Computed values

rev-vdW-DF2 run on trigonal CrPCl (P3m1), 2D form, 2 layers finished: mean distance to the nearest neighbour = 2.353 Å, height between the outermost atoms = 8.163 Å, mean spacing of the layers = 5.552 Å
PBEsol run on rammelsbergite (NiAs2), (100) surface plane, 11.8 Å film finished: mean distance to the nearest neighbour = 2.295 Å, distance between the film's outermost nuclei = 11.25 Å, shortest distance between two atoms = 2.246 Å
PBE run on tetragonal Ni2HgSi (110) (P4/mmm), 8.1 Å film finished: surface energy = 0.89 J/m²
PBE+D3(BJ) run on antifluorite Mg2Sn (111), 7.8 Å film (remark: doubtful: the cell isn't fully relaxed) finished: surface energy = 0.64 J/m²
RPBE run on NaCl-type InSb (remark: doubtful) finished: density of states within about 0.4 eV of the Fermi level = 0.566 states/eV per atom
MACE-MPA-0+D3(BJ) (machine-learned potential) run on rhombohedral MgZn5O6 (R3) finished: bulk modulus = 138 GPa
PBE run on HfWO4 (Cmmm), (010) surface, 7.0 Å film finished: surface energy = 0.75 J/m²
PBE run on GaAlO3 (R-3), (0001) surface, 8.8 Å film (remark: doubtful: it includes the strain energy of another functional's geometry) finished: surface energy = 1.29 J/m²
PBE run on tetragonal NbP (110) (I41md), 7.0 Å film finished: work function = 3.92 eV
PBEsol+D3(BJ) run on rhombohedral ordered AlP0.75As0.25 (R3m), neutral Al on the P site (Al_P) (site 2 of 3), 32-atom cell (remark: doubtful) finished: net spin moment of the cell = 0.183 μB, largest spin moment on one atom = 0.016 μB
PBE+D3(BJ) run on monoclinic In5GaSe6 (Cm), 2D form, 2 layers finished: cleavage energy = 0.31 J/m²
SevenNet-l3i5 (machine-learned potential) run on rhombohedral ordered CdIn0.5Ga1.5O4 (R-3m) finished: elastic constant C44 = 43.80 GPa, highest zone-centre vibration of the computed cell = 631.0 cm⁻¹, Poisson's ratio (Hill average) = 0.349, longitudinal speed of sound in a polycrystal = 5.812 km/s, transverse speed of sound in a polycrystal = 2.799 km/s, elastic Debye temperature = 403.2 K
r2SCAN run on rock-salt YN (Fm-3m) finished: longitudinal speed of sound in a polycrystal = 7.658 km/s, transverse speed of sound in a polycrystal = 4.698 km/s, elastic Debye temperature = 630.5 K
PET-OMat-S+D3(BJ) (machine-learned potential) run on monoclinic Sn3S2Se4 (C2/m), 2D form, 2 layers finished: cleavage energy = 0.37 J/m²
PBE+D3(BJ) run on monoclinic CdGeI4 (Pm), 2D form, 1 layer finished: energy of formation = -0.70 eV per atom
r2SCAN+SOC run on hexagonal ordered Ta0.5Nb0.5C (P-6m2) (remark: doubtful) finished: density of states within about 0.4 eV of the Fermi level = 0.368 states/eV per atom
r2SCAN run on monoclinic ordered Hf0.5Ti0.5O2 (010) (P2/c), 11.2 Å film finished: surface energy = 1.07 J/m²
MACE-MPA-0 (machine-learned potential) run on monoclinic In3Al2GaP2As4 (C2) finished: longitudinal speed of sound in a polycrystal = 4.795 km/s, transverse speed of sound in a polycrystal = 2.505 km/s, elastic Debye temperature = 283.7 K
PBEsol run on rhombohedral ordered Hg0.5Cd0.5S0.5Te0.5 (11-20) (R3m), 4.4 Å film finished: mean distance to the nearest neighbour = 2.536 Å, distance between the film's outermost nuclei = 3.070 Å, shortest distance between two atoms = 2.447 Å
RPBE run on rhombohedral In4NP2As (11-20) (R3m), 10.1 Å film finished: ionization potential = 4.87 eV
PBEsol run on rhombohedral K2Al2ZrO6 (R-3m) finished: mean electron mass = 0.46 electron masses
PBEsol+D3 run on rhombohedral BiSbSeTe2 (R3m) finished: energy of formation = -0.21 eV per atom
PBEsol run on tetragonal RuCoPtNi (P4mm), Cu on the Co site (Cu_Co), 12.5% Cu finished: density of states within about 0.4 eV of the Fermi level = 1.307 states/eV per atom, spin polarisation near the Fermi level = -10.07 %, largest spin moment on one atom = 1.052 μB
PBEsol run on Si6BiGe5 (P1), close pair finished: lattice constant a = 5.336 Å, lattice constant b = 7.679 Å, lattice constant c = 14.92 Å, shortest distance between the two Bi atoms = 3.943 Å
PBE run on CuAu-ordered GaP0.5As0.5 finished: highest zone-centre vibration of the computed cell = 334.6 cm⁻¹
PBE run on orthorhombic ordered Ba0.5Sr0.5Zr0.5Ti0.5O3 (Pmmm) finished: volume = 13.7 Å³ per atom
WC run on tetragonal ZrAlC2 (P4/mmm) finished: calculated band gap = 0.00 eV
PBE+D3(BJ) run on α-Si3N4 (P31c), C on the N site (C_N) (site 2 of 4), 1 in 16 (remark: doubtful) finished: calculated widest gap near the Fermi level = 2.976 eV [experimental value: undoped Si3N4 (P31c): optical gap 5.6 eV (powder, diffuse reflectance edge)]
WC run on Mn3Ge (Pm-3m), (111) surface, 6.2 Å film (remark: doubtful: it includes the strain energy of another functional's geometry) finished: surface energy = 2.23 J/m²
PBEsol run on geikielite (MgTiO3) (R-3), (0001) surface plane, 9.2 Å film finished: surface energy = 1.12 J/m²
PET-OMAD-S (machine-learned potential) run on trigonal ordered Sn0.125Ge0.75Si0.125 (P3m1), Al on the Sn site (Al_Sn), 1 in 4 finished: substitution energy = -0.08 eV
r2SCAN+D4 run on rhombohedral BiSbSe2Te (R3m), 2D form, 1 layer finished: ionization potential = 5.76 eV